DFT results

According to r2SCAN meta-GGA, thortveitite-type cadmium diarsenate (C2/m, No. 12) has a ΔE_f of -1.42 eV/atom.

According to VASP (LAK), Ge on SiGe at −1% strain (remark: positive if it keeps its carrier in the second material) has a valence-band discontinuity ΔE_V of -0.534 eV and a conduction band offset (CBO) of 0.239 eV.

According to r2SCAN+rVV10, the La2Sb (112) surface (I4/mmm, No. 139) has a surface formation energy of 0.90 J m-2.

According to r2SCAN meta-GGA, Cs2Ag2SnS4 (P42/mcm) has a cell volume per atom of 30.5 A^3/atom.

According to GGA-PBE, the CsSe4Ta2 (0001) surface (P-6m2, No. 187) (terminated at a different atomic plane) has a surface formation energy of 0.43 J m-2.

According to r2SCAN+rVV10, HfSn2S6 (P-31m) has a ΔE_f of -0.88 eV/atom.

According to r2SCAN meta-GGA, CsLi3O2 (P63/mmc, No. 194) has a density ρ of 3.52 g/cm³ and an E_coh per atom of 3.35 eV/atom.

According to r2SCAN+rVV10, Cd4Ge3Se10 (C2, No. 5) has a ΔE_f of -0.49 eV/atom.

According to GGA-PBE, B4CsIr4Li (P4/mmm, No. 123) has a cell volume per atom of 16.1 A^3/atom.

According to optB86b-vdW, Cl2O3Si2 (C2, No. 5) has a calculated energy band gap of 5.73 eV.

According to r2SCAN meta-GGA, LaSb3SnTi3 (Fmmm, No. 69) has a cell volume per atom of 23.1 A^3/atom.

In experiments on InLaPt (P-62m), the band gap is 0 eV (a metal, no gap). At the r2SCAN+rVV10 level, InLaPt (P-62m, No. 189) shows a calculated energy band gap of 0.00 eV.

At the r2SCAN+rVV10 level, PtBe5 (F-43m) shows a cell volume per atom of 8.8 A^3/atom.

At the r2SCAN+rVV10 level, Au5KLu4 (P4/mmm, No. 123) shows a ΔE_f of -0.77 eV/atom.

According to r2SCAN meta-GGA, GaSb: GaSb with 2 Si added, and 1 Ga and 2 Sb removed, in charge state −2, structure d1a7f8 has an energy change from the start of -0.25 eV.

According to the study of doping limits (r2SCAN, against HSE06's band edges), Se7Sn4Sr3 (P1, No. 1) has a p-type pinning energy relative to the VBM of -0.44 eV and an E_CBM − E_pin for n-type doping of 0.67 eV.

According to VASP (PBEsol), CdTe with P impurities at 10^17.75 cm⁻³, grown at 1000 °C under conditions corresponding to 0.2 on a scale from anion-poor (0) to anion-rich (1) has a log10 of the hole concentration in cm⁻³ of 17.69, a log10(compensating charge concentration [cm^-3]) of 16.45, a log₁₀ of the solute saturation concentration in cm⁻³ of 19.74 and a supersaturation expressed as a chemical potential difference of -0.713 eV.

According to r2SCAN meta-GGA, PaB2P2N7 (Pmn21) has a net spin moment of 0.00 μB/atom.

According to GGA-PBE, the Au4CsSn3 (102) surface (P4/mmm, No. 123) has a surface formation energy of 0.22 J m-2.

According to GGA-PBEsol, gold on a film of 3 BeTe atomic layers on (110)-oriented GaAs has a log₁₀ of the areal density of midgap states of 13.59 per eV and cm² and an interfacial separation energy of 1.42 J m-2.

At the r2SCAN meta-GGA level, Nd2Rh2AuSi3 (Amm2) shows a cell volume per atom of 18.8 A^3/atom.

According to r2SCAN meta-GGA, the AlPt2Zn (111) surface (Fm-3m, No. 225) has a surface formation energy of 1.40 J m-2.

At the r2SCAN+rVV10 level, CrMn (Pm-3m, No. 221) shows a net spin moment of 0.38 μB/atom.

Experimentally, Na2MoO4 (Fd-3m) has a density of 3.5 g/cm³. At the GGA-PBEsol level, Na2MoO4 (Cmcm) shows a density ρ of 3.25 g/cm³.